{"formula": "rock-salt YbS", "sg": "Fm-3m", "xc": "DFT (LDA)", "cell volume per atom [A^3/atom]": 19.6, "measured": "volume 22.87 Å³/atom (diffraction)"}